Simulation summary

Formula; Symmetry; System; Method; Remark; Result; experiment
vanadium dioxide(B); C2/m; -; r2SCAN; -; volume 11.3 Å3/atom; volume 11.42 Å³/atom (diffraction)
Ti3Ni2Sn3; P3m1; -; r2SCAN+rVV10; -; "shear modulus of elasticity 61 GPa; elastic modulus (E) 156 GPa"; -
magnesium dimolybdate; P21; -; r2SCAN; -; formation energy -2.28 eV per atom; -
tetragonal silicon disulfide; -; -; HSE06+D3; -; formation energy -0.74 eV per atom; SiS2 (Ibam): formation enthalpy -250 kJ/mol (298 K, thermochemical tables)
Ni3Pt13; Amm2; -; r2SCAN; -; magnetization M 0.43 Bohr magnetons per atom; -
Li4In7AlGe4Sb4; R3m; -; r2SCAN+rVV10; -; magnetization M 0.00 Bohr magnetons per atom; -
magnesium metasilicate post-perovskite; -; -; r2SCAN; -; volume 8.1 Å3/atom; MgSiO3 (Pbca): volume 10.42 Å³/atom (diffraction)
Mg6Cd2SeS7; P-4m2; -; HSE06; -; calculated lowest direct bandgap 2.82 eV; -
Zn4BeO5; I-4; bands: hse06, direction: fastest, kelvin: 600, field: 100, length: 50; ensemble Monte Carlo (on r2SCAN's valleys corrected by HSE06); still rising where the simulation ends; peak drift velocity vp of electrons at 600 K 2.24 10⁷ cm/s; -
Nb6AlSn; Pm-3; -; r2SCAN; -; bulk modulus B0 166 GPa; -
yttrium tetraboride; P4/mbm; -; r2SCAN; -; volume 10.1 Å3/atom; volume 10.16 Å³/atom (diffraction)
Ba2HgSbO6; Fm-3m; -; r2SCAN+rVV10; -; "density 7.82 g/cm³; E_hull (compound itself excluded from the hull) 59 meV/atom; cohesive energy (E_coh) 4.48 eV per atom; total density of states (TDOS) at EF 0.26 per eV per atom"; -
Ti4GeB4N; P63/mmc; -; phonons alone in r2SCAN, at 300 K; -; electronic mean free path ℓ at T = 300 K calculated with r²SCAN 5.3 nm; -
LiBiO2; P21/c; -; r2SCAN+rVV10; -; formation energy -1.63 eV per atom; -
Ca4SnTe5; I4/m; -; HSE06; -; calculated E_gap 1.66 eV; -
K3As4OBr2Cl4F7; P1; -; HSE06; -; calculated E_gap 4.94 eV; -
MgSc5O8; R-3m; -; r2SCAN; -; calculated E_gap 0.00 eV; -
CaNbO3; Pnma; -; r2SCAN; -; r2SCAN electron-phonon resistivity at 300 K in the lowest-resistivity direction 20.77 μΩ·cm; -
YBC5; Amm2; (101) surface; r2SCAN; -; specific surface energy 1.44 J m⁻²; -
Si3As2O9; P-62c; -; r2SCAN; -; magnetization M 0.00 Bohr magnetons per atom; -
TiTc2Si; Fm-3m; spin-orbit: if heavy; isotropic Eliashberg theory in r2SCAN; -; superconducting transition temperature from isotropic Eliashberg theory 5.4 K; -
LuPtSn; P-62m; -; r2SCAN, with independent particles; -; "193 nm k value of the film 2.09; refractive index n of the film at 193 nm 1.68; absorber thickness for OD = 3 at λ = 193 nm 52 nm"; -
Pt2Hf3O10; C2/m; (40-1) surface plane; r2SCAN; -; specific surface energy 1.31 J m⁻²; -
Ba3P; C2/m; (001) surface; LDA; -; specific surface energy 0.28 J m⁻²; -